formula & space group & system & functional & result & experiment \\
\hline
Hf5Sn3 & P63/mcm & - & DFT-PBEsol & average volume per atom 21.3 Å3/atom & volume 21.79 Å³/atom (diffraction) \\
orthorhombic AgNbO$_3$ & Pbcm, No. 57 & - & SCAN & a-axis length 5.564 Å; lattice parameter b 5.635 Å; c-axis lattice parameter 15.534 Å & a = 5.547, b = 5.604, c = 15.642 Å (polycrystal, 295 K, on the paper's own axes) \\
zinc-blende GaP & F-43m & on the r2SCAN structure & hybrid DFT (HSE06) & computed band gap 2.26 eV & band gap 2.26 eV (zinc blende, indirect) \\
argutite (GeO$_2$) & - & - & hybrid DFT (HSE06) & computed min. direct gap 3.82 eV & band gap 4.68 eV (rutile, 10 K, optical absorption) \\